{"formula": "ordered CsLaS0.5Se1.5", "sg": "P3m1, trigonal", "xc": "LDA (VWN)", "harmonic average of the effective mass of holes over crystal directions [m0]": 0.858}
{"formula": "Cs2NaFeCl6 double perovskite", "case": "+0.75% shear strain between [001] and [110]", "xc": "r²SCAN", "lowest zone-centre optic mode frequency (negative when imaginary) [1/cm]": 52.43}
{"formula": "TaTi2W3", "sg": "Amm2, orthorhombic", "xc": "r²SCAN", "mean atomic volume [Å^3/atom]": 16.4}
{"formula": "SrInClBr2", "sg": "P21/m, monoclinic", "xc": "r²SCAN", "average high-frequency dielectric constant": 3.539, "directionally averaged long-wavelength refractive index": 1.881}
{"formula": "ordered LiTlS0.5Te1.5", "sg": "C2, monoclinic", "case": "+0.5% biaxial strain in the (001) plane", "xc": "MACE-MPA-0 (machine-learned potential)", "lowest zone-centre optic mode frequency (negative when imaginary) [1/cm]": 34.39}
{"formula": "SrAlSnH", "sg": "P3m1, trigonal", "xc": "GGA-PBEsol", "average electron effective mass [m0]": 0.22}
{"formula": "TiPt2", "sg": "Cmcm, orthorhombic", "xc": "r²SCAN", "remark": "without LO-TO splitting", "highest Γ-point phonon frequency [1/cm]": 247}
{"formula": "K2HfCl2I4", "sg": "C2/m, monoclinic", "case": "+2.4% uniaxial strain along [001]", "xc": "r²SCAN", "maximum distance from Cl to its first-shell neighbors [angstrom]": 2.423, "mean transverse normal strain [%]": -0.653}
{"formula": "TaNi3", "sg": "Fmmm, orthorhombic", "expt.": "TaNi3 (Pmmn): volume = 12.22 Å³/atom (diffraction)", "xc": "GGA-PBEsol", "mean atomic volume [Å^3/atom]": 11.9}
{"formula": "ordered Sc0.5Ga0.5N", "sg": "Cm, monoclinic", "xc": "LAK", "computed E_gap [eV]": 2.66}
{"formula": "VIr5", "sg": "Cmmm, orthorhombic", "xc": "r²SCAN", "unit cell dimension a [angstrom]": 3.823, "b [angstrom]": 11.43, "lattice parameter c [angstrom]": 3.832, "ρ [g/cc]": 20.07, "mean NN distance [angstrom]": 2.663, "average distance from V to its 12 nearest neighbors [angstrom]": 2.681}
{"formula": "Ca2CuO3", "sg": "Immm", "case": "-3% uniaxial strain along [100], other dimensions held", "expt.": "unstrained Ca2CuO3 (Immm): highest zone-centre phonon = 670 cm⁻¹ (powder, FTIR transmission)", "xc": "GGA-PBEsol", "remark": "without LO-TO splitting", "highest Γ-point phonon frequency [1/cm]": 655}
{"formula": "Ti3C2", "sg": "P-3m1, trigonal", "case": "on the lattice of Zr3C2", "xc": "GGA-PBEsol", "remark": "doubtful: a control may not isolate what it is meant to, or may not be quite as described", "ρλ along the c-axis [10⁻¹⁶ Ω m²]": 38.20}
{"formula": "ordered Si0.5Ge0.1Sn0.4", "sg": "R3m, rhombohedral", "case": "at 4 GPa", "xc": "MACE-MPA-0 (machine-learned potential)", "lowest zone-centre optic mode frequency (negative when imaginary) [1/cm]": 35.60}
{"formula": "rhombohedral BaTiO3", "sg": "R3m, rhombohedral", "expt.": "BaTiO3 (P4mm): smallest direct gap = 3.05 eV (298 K, optical absorption)", "xc": "LAK", "computed Eg^dir [eV]": 3.210}
{"formula": "KAgSbCl6", "sg": "C2", "xc": "GGA-PBEsol", "mean atomic volume [Å^3/atom]": 30.0}
{"formula": "La6SbAs2Te3", "sg": "C2/m", "xc": "GGA-PBEsol", "mean atomic volume [Å^3/atom]": 31.4}
{"formula": "ordered Sn1.5Ge1.5Pb", "sg": "R3m, rhombohedral", "xc": "LDA", "mean atomic volume [Å^3/atom]": 29.7}
{"formula": "Ti3Cu", "sg": "Fm-3m, cubic", "case": "on the lattice of Ti3Ir", "xc": "LAK", "remark": "doubtful: the cells may be in different spin or electronic states, so their differences needn't come from the stated change", "average DOS within approximately ±0.2 eV of the Fermi level [states/eV per atom]": 0.519, "Fermi-surface average of vF [10⁵ m/s]": 1.969}
{"formula": "1T-HfSe2", "case": "+1.5% biaxial strain in the (0001) plane, other dimensions held", "xc": "rev-vdW-DF2", "ΔE vs. the undeformed cell [meV per atom]": 3.798, "average of the two in-plane principal stresses (tension taken as positive) [GPa]": 1.983}
{"formula": "CaTiF6", "sg": "Fm-3m, cubic", "xc": "r²SCAN", "remark": "without LO-TO splitting", "highest Γ-point phonon frequency [1/cm]": 655}
{"formula": "CdLaY", "sg": "Cmcm, orthorhombic", "xc": "PET-MAD-S 1.6 (machine-learned potential)", "mean atomic volume [Å^3/atom]": 30.2}
{"formula": "InAl5As3Sb3", "sg": "P3m1", "xc": "LDA", "remark": "doubtful: the gap is so narrow that the bands may be inverted", "average electron effective mass [m0]": 0.06}
{"formula": "Cs2SnCl5I", "sg": "I4mm, tetragonal", "xc": "DD-r2SCANH", "computed E_gap [eV]": 4.26}